{"compound": "SrRu2O6", "space_group": "P-31m", "method": "PBEsol", "remark": "without LO-TO splitting", "ω_max(Γ) [cm^-1]": 653, "lab value": "highest zone-centre phonon 632.5 cm⁻¹ (layered hexagonal, Ru honeycomb, powder, 300 K, polarized Raman)"}
{"compound": "SrCa3Hg8", "space_group": "Cm", "method": "r2SCAN", "remark": "doubtful", "formation energy per atom [eV/atom]": -0.53}
{"compound": "Mg3Cd3S4Te2", "space_group": "P3m1", "method": "LDA", "volume [A^3/atom]": 26.6}
{"compound": "Al2InP3", "space_group": "P6322", "method": "r²SCAN+rVV10", "volume [A^3/atom]": 17.7}
{"compound": "CaScCu2Ge2", "space_group": "P-3m1", "method": "MACE-MPA-0 (machine-learned potential)", "remark": "without LO-TO splitting", "ω_max(Γ) [cm^-1]": 220}
{"compound": "PdAuIn2", "space_group": "P-3m1", "system": "(0001) biaxial strain, ε = +3%", "method": "HSE12", "theoretical band gap Eg [eV]": 0.00}
{"compound": "CaAl2SiSn", "space_group": "P3m1", "system": "in the unit cell of SrAl2SiSn", "method": "PBEsol", "basal-plane resistivity due to electron-phonon scattering at 300 K [μΩ-cm]": 49.59, "phonon-limited resistivity along the c axis at 300 K [μΩ-cm]": 272.2, "λe-ph": 0.396, "electron mean free path (EMFP) at 300 K [nm]": 6.248}
{"compound": "CsVOBrCl3", "space_group": "P1", "system": "(100) biaxial strain, ε = +2%", "method": "N12-SX", "theoretical minimum direct energy gap [eV]": 2.250}
{"compound": "Ag2CdSiO4", "space_group": "I-42m", "system": "in the unit cell of Ag2ZnSiO4", "method": "PBEsol", "theoretical band gap Eg [eV]": 0.19}
{"compound": "Y4Hf3ZrSb4", "space_group": "C2/m", "method": "r2SCAN", "density of states within about 0.4 eV of the Fermi energy [states/eV per atom]": 0.892}
{"compound": "AgHg2ScSe3S", "space_group": "Cm", "method": "HSE06", "effective mass of electrons [m₀]": 0.23}
{"compound": "Hg5S2SeTe2", "space_group": "R3m", "method": "optB86b-vdW", "remark": "doubtful: it includes the strain energy of another functional's geometry", "formation energy per atom [eV/atom]": -0.10}